Calculated properties

LDA gives tetragonal AgInGa4S4Se4 (space group No. 111) a calculated direct band gap of 0.573 eV.
HISS gives tetragonal Mn4Pd3Ni (space group No. 123) an electronic density of states near the Fermi level (within about 0.2 eV) of 0.233 states/eV per atom, a spin polarization ratio near the Fermi energy of -5.92 % and a largest local magnetic moment (spin contribution) of 4.542 μB.
HSE06+D3(BJ) gives trigonal PtSnS2Te2 (space group No. 156) an E_f of -0.48 eV per atom.
PBEsol+DMFT predicts that MgTaCo2 (space group P4/mmm) (+1.6% biaxial strain in the (001) plane) has a largest screened d-shell local moment in the paramagnetic phase of 0.343 μB, a largest instantaneous d-shell magnetic moment of 1.440 μB and a m*/m_band of 1.613.
PBEsol gives RhCu2Al3 (space group P4/mmm) a free-carrier plasma energy averaged over all directions of 5.772 eV, an ab-plane unscreened plasma frequency of 6.200 eV, a ħω_p,c of 4.804 eV, a ρ_0λ averaged over transport directions of 11.51 10⁻¹⁶ Ω m², a resistivity–mean free path product in the basal plane of 10.75 10⁻¹⁶ Ω m² and a ρ_0λ along c of 13.39 10⁻¹⁶ Ω m².
evGW@r²SCAN predicts that monoclinic CaZn2Ga2N4 (space group No. 8) has a calculated direct band gap of 2.482 eV.
r²SCAN gives hexagonal disodium hexafluorotitanate (Na2TiF6) (space group No. 189) (cell parameters taken from Na2ZrF6) a calculated E_g of 4.27 eV.
HLE17 predicts that MgSc2O4 (space group Cmce) has a m_e* of 1.62 m₀.
PET-OMat-S (machine-learned potential) predicts that Pb2ZnSn2S5 (space group R-3m) has an atomic volume of 23.9 A^3/atom.
MACE-MPA-0 (machine-learned potential) predicts that cubic LiTiPtGa (space group No. 216) has an E_f of -0.78 eV per atom.
HISS gives tetragonal Ta4Au (space group No. 87) an atomic volume of 17.8 A^3/atom.
PET-OMAD-S (machine-learned potential) predicts that tetragonal Ta2NbGe2 (space group No. 127) has an elastic stiffness coefficient c44 of 108.4 GPa, a Hill-averaged Poisson ratio of 0.291, a speed of sound (longitudinal, polycrystalline) of 4.971 km/s, an aggregate shear-wave velocity V_S of 2.697 km/s and a Debye temperature from elastic constants of 353.5 K.
r²SCAN predicts that HgZn3STe3 (space group R3m) has an atomic volume of 27.8 A^3/atom.
PBEsol gives MgZn4S3Te2 (space group Imm2) (-1% uniaxial strain along [100]) an energy difference ΔE with respect to the unstrained lattice of 0.554 meV atom⁻¹ and a uniaxial stress (tension positive) of -0.768 GPa.
LDA predicts that hexagonal CsPbCO3F (space group No. 187) (remark: without LO-TO splitting) has a highest phonon wavenumber at q = 0 (without LO–TO splitting) of 1449 cm^-1. In the lab, it shows a highest zone-centre phonon of 1407 cm⁻¹ (vibrational spectroscopy).
MACE-MPA-0 (machine-learned potential) predicts that orthorhombic Nb3CON (space group No. 44) (remark: doubtful: it relaxed to a cell whose proportions differ from the given one's by over 8%) has a Voigt–Reuss–Hill shear modulus of 75.74 GPa, an aggregate Young's modulus Y (VRH) of 205.6 GPa, a largest normal-mode wavenumber at the simulation cell's Brillouin-zone center of 554.4 cm^-1, a ΔE_mix vs. Amm2 Nb3CN2 and Amm2 Nb3CO2 of 55.28 meV atom⁻¹, a Hill-averaged Poisson ratio of 0.357 and a speed of sound (longitudinal, polycrystalline) of 6.710 km/s.
PBEsol gives Rb4H4TeSSe2 (space group Cm) an atomic volume of 28.7 A^3/atom.
r²SCAN gives tetragonal MgSnZn2Te4 (space group No. 82) an E_f of -0.49 eV per atom.
HISS+SOC gives rhombohedral Mg2Cd2HgTe5 (space group No. 160) a calculated E_g of 1.25 eV.
MACE-MPA-0 (machine-learned potential) gives NaTl3Br4 (space group Cmmm) an atomic volume of 36.3 A^3/atom.
HISS predicts that orthorhombic InAgSn8 (space group No. 21) has an atomic volume of 26.6 A^3/atom.
TM gives PdAg (space group Fd-3m) (remark: doubtful: it includes the strain energy of another functional's geometry) an E_f of -0.06 eV per atom.
HSE06 predicts that trigonal MoPtTe4 (space group No. 164) has an electronic density of states near the Fermi level (within about 0.2 eV) of 0.260 states/eV per atom, a spin polarization ratio near the Fermi energy of 45.06 % and a largest local magnetic moment (spin contribution) of 2.421 μB.
LDA predicts that trigonal KLaSnF6 (space group No. 143) has a m_h* (harmonic average over directions) of 2.384 m₀.